DFT results

Crystal & Space group & Case & experiment & Theory & Result \\
\hline
cubic Cl$_{2}$Sr & - & - & volume = 28.30 Å³/atom (diffraction) & DFT-r2SCAN & volume 28.5 A^3/atom \\
Pb2ZrHfO6 & R3m & +0.8% uniaxial strain along [0001] & - & WC & directionally averaged hole effective mass (harmonic mean) 0.894 m0 \\